Computed values

Task: estimate the GGA-PBEsol result for Ti₈C₅ (space group R-3m, No. 166) (+0.5% biaxial strain in the (0001) plane).
Answer: lattice parameter a 6.105 Å, lattice parameter c 14.69 Å, volumetric mass density 4.655 g cm⁻³, mean nearest-neighbour distance 2.101 Å, shortest Ti nearest-neighbour distance 2.090 Å and longest center-to-vertex distance in the Ti coordination polyhedron 2.152 Å
As measured, unstrained Ti8C5 (trigonal ordered, R-3m) has a = 6.115, c = 14.9 Å.

Task: estimate the r²SCAN result for phoenicochroite (CrPb₂O₅) (+1.6% uniaxial strain along [100]).
Answer: lattice parameter a 14.22 Å, lattice constant b 5.675 Å, lattice parameter c 7.165 Å, volumetric mass density 6.936 g cm⁻³, mean nearest-neighbour distance 1.890 Å and shortest Cr nearest-neighbour distance 1.639 Å
As measured, CrPb2O5 (C2/m) has a = 14.001, b = 5.675, c = 7.137 Å (on the paper's own axes). As measured, unstrained CrPb2O5 (phoenicochroite, C2/m) has a density of 7.01 g/cm³.